{"compound": "monoclinic Ge3Cl8", "space_group": "P21/c", "method": "rev-vdW-DF2", "remark": "doubtful", "electron effective mass [mₑ]": 1.52}
{"compound": "tetragonal lead strontium tin oxide (PbSrSn2O6)", "space_group": "P4/mmm", "method": "r2SCAN", "electron effective mass [mₑ]": 0.26}
{"compound": "K3Ta2NbO9", "space_group": "P4/mmm", "system": "+4.5% shear strain between [100] and [001]", "method": "PBEsol", "electron effective mass [mₑ]": 0.40}
{"compound": "tetragonal lanthanum yttrium scandium oxide (La2YSc3O9)", "space_group": "P4/mmm", "method": "r2SCAN", "electron effective mass [mₑ]": 0.68}
{"compound": "monoclinic HgCd7S6Se2", "space_group": "Cm", "method": "PBE", "electron effective mass [mₑ]": 0.08}
{"compound": "tetragonal strontium lead tin oxide (Sr2PbSnO6)", "space_group": "I4/m", "system": "at p = 6 GPa", "method": "PBE", "electron effective mass [mₑ]": 0.27}
{"compound": "InBN2", "space_group": "Amm2", "method": "rev-vdW-DF2", "electron effective mass [mₑ]": 0.21}
{"compound": "bismuthinite (Bi2S3)", "space_group": "Pnma", "method": "RPBE", "electron effective mass [mₑ]": 0.34, "lab value": "electron mass = 0.76 m_e (polycrystal, 3.4e+19 carriers per cm³, 295 K)"}
{"compound": "monoclinic scandium gallium aluminum nitride (ScGaAl2N4)", "space_group": "Pm", "system": "+1.8% [001]/[010] shear strain", "method": "PW91", "electron effective mass [mₑ]": 0.31}
{"compound": "rhombohedral silver tantalum sulfide (AgTaS3)", "space_group": "R3c", "method": "PBE", "electron effective mass [mₑ]": 0.50}
{"compound": "hexagonal tin carbide (SnC)", "space_group": "P63mc", "system": "+3% (0001) biaxial strain", "method": "LDA", "electron effective mass [mₑ]": 0.07}
{"compound": "AgAuS", "space_group": "Cmcm", "system": "+0.75% biaxial strain in the (001) plane", "method": "PBEsol", "electron effective mass [mₑ]": 0.11}
{"compound": "vanadium molybdenum oxide (V2MoO8)", "system": "sheet", "method": "PBEsol", "electron effective mass [mₑ]": 0.90}
{"compound": "monoclinic copper indium aluminum oxide (Cu2InAlO4)", "space_group": "P2/m", "system": "-0.8% (001) biaxial strain", "method": "PBEsol+U", "electron effective mass [mₑ]": 0.46}
{"compound": "trigonal GeBi2Sb2S7", "space_group": "P3m1", "method": "LDA", "electron effective mass [mₑ]": 0.20}
{"compound": "CdZn3S4", "space_group": "P3m1", "system": "-2.4% uniaxial strain along [1-100]", "method": "PBE", "electron effective mass [mₑ]": 0.17}
{"compound": "MoWS2Se2", "space_group": "P-6m2", "system": "+0.75% biaxial strain in the (0001) plane", "method": "PBE+D3(BJ)", "remark": "doubtful", "electron effective mass [mₑ]": 0.43}
{"compound": "Y2TaNbO8", "space_group": "P2", "system": "at 12 GPa", "method": "GLLB-SC", "remark": "doubtful: the k-points may have missed a band edge, or a crossing of bands", "electron effective mass [mₑ]": 4.57}
{"compound": "monoclinic lithium gold oxide (LiAu7O4)", "space_group": "C2/m", "method": "PBE", "electron effective mass [mₑ]": 1.69}
{"compound": "In2GaSb3Se9", "system": "sheet", "method": "LDA", "remark": "doubtful", "electron effective mass [mₑ]": 0.14}
{"compound": "CsPt2Se3", "space_group": "R-3m", "system": "on the lattice of CsPt2S3", "method": "BLYP", "electron effective mass [mₑ]": 0.43}
{"compound": "monoclinic SnSi5Ge6", "space_group": "Cm", "system": "uniaxial strain ∥ [100]: +1.2%", "method": "GFN1-xTB (tight binding)", "remark": "doubtful: the gap is so narrow that the bands may be inverted", "electron effective mass [mₑ]": 0.29}
{"compound": "BiSbSe3", "system": "sheet", "method": "r2SCAN+D4", "electron effective mass [mₑ]": 0.13}
{"compound": "chalcopyrite MgSnAs2", "method": "PBEsol", "electron effective mass [mₑ]": 0.05}